DFT results

Q: What does DFT (PBE) give for NaGaSi2O6 clinopyroxene (ε_[100] = +1.5%, uniaxial)?
A: The longest distance from Na to its first shell of neighbours is 2.444 Å and the mean transverse strain is -0.294 %.

Task: estimate the r2SCAN meta-GGA result for PX-phase PbTiO3 (+2% biaxial strain parallel to (110)).
Answer: calculated band gap 2.5 eV

Task: estimate the B3PW91 result for wurtzite InAs.
Answer: calculated smallest direct gap 0.531 eV
When InAs (wurtzite, P63mc) is measured, the band gap is 0.44 eV (nanostructure, 300 K, polarized photocurrent spectroscopy).

Q: What does HSE03 give for RbMg4ScAs4 (space group P2/m, monoclinic) (ε_biax = +3% in the (001) plane, all other strains zero)?
A: The calculated band gap is 1.0 eV.

Task: estimate the HSE06 hybrid DFT result for PbZnSe2 (space group P3m1, trigonal).
Answer: calculated band gap 1.1 eV

Q: What does DFT (PBEsol) give for GeSi11 (space group Pmm2) (+2% uniaxial strain along [010])?
A: The energy relative to the unstrained cell is 3.916 meV/atom and the uniaxial stress, positive in tension is 3.021 GPa.

Q: What does rev-vdW-DF2 give for ZrTaCo6Al4 (space group Pmm2, orthorhombic)?
A: The density of states within about 0.4 eV of the Fermi level is 0.593 states/eV per atom, the spin polarisation near the Fermi level is 14.35 % and the largest spin moment on one atom is 0.534 μB.

Task: estimate the DFT (PBE) result for In4GaAs2P3 (space group I-4m2).
Answer: lowest optical phonon at the zone centre (negative if imaginary) 47.92 cm⁻¹